{"formula": "hexagonal Mn₂BiGaO₅", "sg": "P6₃/mmc", "xc": "PBE+U", "largest spin moment on one atom [μB]": 4.600}
{"formula": "orthorhombic MgZn₃O₄", "sg": "Amm2", "xc": "PBE+D3(BJ)", "volume [Å³ per atom]": 12.6}
{"formula": "Li2HOI", "sg": "Pnma", "case": "+1.8% shear strain between [100] and [010]", "xc": "PET-MAD-S 1.6+D3(BJ) (machine-learned potential)", "remark": "doubtful: it relaxed to a cell whose proportions differ from the given one's by over 8%", "energy relative to the unstrained cell [meV/atom]": 0.008, "shear stress [GPa]": 0.021}
{"formula": "cubic Li₂PdIn", "sg": "F4̄3m", "case": "+2% strain along [111], no Poisson relaxation", "xc": "PET-OMat-S (machine-learned potential)", "energy relative to the unstrained cell [meV/atom]": 2.022, "uniaxial stress, positive in tension [GPa]": 1.901}
{"formula": "hexagonal PtMoTe₄", "sg": "P6̄m2", "xc": "rev-vdW-DF2", "density of states within about 0.2 eV of the Fermi level [states/eV per atom]": 0.450}
{"formula": "rhombohedral Mg₂TiSiO₆", "sg": "R3", "case": "ε_[0001] = +3%, uniaxial", "xc": "LDA", "energy relative to the unstrained cell [meV/atom]": 7.213, "uniaxial stress, positive in tension [GPa]": 8.129}
{"formula": "hexagonal Hf₆BSn₂", "sg": "P6̄2m", "case": "cell parameters taken from Ti₆BSn₂", "xc": "PBE", "mean distance to the nearest neighbour [Å]": 2.620, "mean distance from the Hf site to its first shell of neighbours [Å]": 2.794}
{"formula": "orthorhombic CsCaI₂Br", "sg": "Pmmm", "case": "-1% equibiaxial strain in (001)", "xc": "PBEsol", "volume [Å³ per atom]": 40.3}
{"formula": "KLiBi2O6", "sg": "R32", "case": "-1% uniaxial strain along [1-100]", "xc": "PBEsol", "volume [Å³ per atom]": 13.5}
{"formula": "VSnSe₄", "case": "two-dimensional structure, uniaxially strained in-plane by -0.5%, normal to a shortest lattice vector", "xc": "PBEsol", "remark": "doubtful", "magnetic moment [μB per atom]": 0.14}
{"formula": "NaSbSe2", "sg": "R-3m", "xc": "PBEsol", "density [g/cm³]": 4.959, "mean distance to the nearest neighbour [Å]": 2.906, "lattice constant a [Å]": 4.088, "lattice constant c [Å]": 21.01, "mean distance from the Sb site to its 6 nearest neighbours [Å]": 2.871, "observed": "NaSbSe2 (β, NaCl type, high-temperature modification, Fm-3m): density = 4.68 g/cm³ (directly measured, not X-ray density)"}
{"formula": "MnZn3", "sg": "P4/mmm", "case": "+1.6% biaxial strain in the (001) plane, other dimensions held", "xc": "PBE", "mean distance to the nearest neighbour [Å]": 2.690, "shortest distance from Zn to its first shell of neighbours [Å]": 2.690, "longest distance from Zn to its first shell of neighbours [Å]": 2.786}
{"formula": "cubic tin nitride", "sg": "I4̄3d", "xc": "PBE", "volume [Å³ per atom]": 15.2}
{"formula": "CdCu3O4", "sg": "P3m1", "xc": "PBE", "density [g/cm³]": 5.915, "mean distance to the nearest neighbour [Å]": 1.989, "lattice constant a [Å]": 3.275, "lattice constant c [Å]": 11.09, "mean distance from the Cu site to its 4 nearest neighbours [Å]": 1.985}
{"formula": "boron nitride", "case": "two-dimensional structure, +0.75% equibiaxial in-plane strain", "xc": "PBEsol", "energy relative to the unstrained cell [meV/atom]": 2.893, "mean in-plane stress, positive in tension [N/m]": 2.621}
{"formula": "trigonal MgAl₂SnO₆", "sg": "P3̄m1", "xc": "vdW-DF2", "volume [Å³ per atom]": 12.2}
{"formula": "orthorhombic Pt₄Pd₂GeSi₂", "sg": "Immm", "case": "ε_[010] = -1.5%, uniaxial", "xc": "PBEsol", "volume [Å³ per atom]": 15.6}
{"formula": "trigonal IrPtCo₂Cu₂", "sg": "P3m1", "xc": "AM05", "calculated band gap [eV]": 0.00}
{"formula": "orthorhombic Ge₇Si", "sg": "Amm2", "xc": "r2SCAN", "volume [Å³ per atom]": 22.5}
{"formula": "tetragonal lanthanum tantalate", "sg": "P4̄m2", "xc": "PBEsol", "volume [Å³ per atom]": 12.3, "observed": "LaTaO4 (Cmc21): volume = 13.72 Å³/atom (diffraction)"}
{"formula": "W3MoCrN5", "sg": "P3m1", "case": "-0.5% uniaxial strain along [0001]", "xc": "PBEsol", "volume [Å³ per atom]": 9.7}
{"formula": "inverse perovskite Ba₃PbO", "xc": "r2SCAN", "mean distance to the nearest neighbour [Å]": 2.970, "lattice constant a [Å]": 5.486, "mean distance from the Ba site to its 2 nearest neighbours [Å]": 2.743, "observed": "a = 5.459 Å (antiperovskite)"}
{"formula": "PbNi2O3", "sg": "Cmmm", "xc": "LDA", "remark": "doubtful", "volume [Å³ per atom]": 12.8}
{"formula": "orthorhombic Ni₄ZnO₅", "sg": "Immm", "case": "+1% equibiaxial strain in (001)", "xc": "PBE", "longest distance from Ni to its first shell of neighbours [Å]": 2.142, "strain normal to the (001) plane [%]": -1.045}
{"formula": "tetragonal Ba₃ZrTi₂O₉", "sg": "P4mm", "xc": "r2SCAN", "calculated smallest direct gap [eV]": 2.407}
{"formula": "hexagonal AgInSb₂", "sg": "P6̄m2", "xc": "MACE-MPA-0 (machine-learned potential)", "shear modulus (Hill average) [GPa]": 8.46, "Young's modulus (Hill average) [GPa]": 24.05, "elastic constant C11 [GPa]": 56.56, "elastic constant C12 [GPa]": 46.98, "elastic constant C13 [GPa]": 46.38, "elastic constant C33 [GPa]": 74.91}
{"formula": "tetragonal Mg₂SnSiAs₄", "sg": "I4̄", "case": "-3% equibiaxial strain in (110)", "xc": "PBE", "calculated band gap [eV]": 1.21}
{"formula": "hexagonal InGaS₂", "sg": "P6₃mc", "case": "+3% equibiaxial strain in (0001), other strain components zero", "xc": "LDA", "electron effective mass [electron masses]": 0.13}
{"formula": "hexagonal NbMoN₂", "sg": "P6̄m2", "xc": "LDA", "density of states within about 0.2 eV of the Fermi level [states/eV per atom]": 0.406}
{"formula": "orthorhombic HYO₂", "sg": "Pmn2₁", "xc": "r2SCAN", "static dielectric constant": 11.7}
{"formula": "tetragonal Hf₃NbO₈", "sg": "I4̄2m", "xc": "RPBE", "remark": "doubtful", "density of states within about 0.4 eV of the Fermi level [states/eV per atom]": 0.339}
{"formula": "trigonal MoSTe", "sg": "P3̄m1", "xc": "LDA", "volume [Å³ per atom]": 20.6}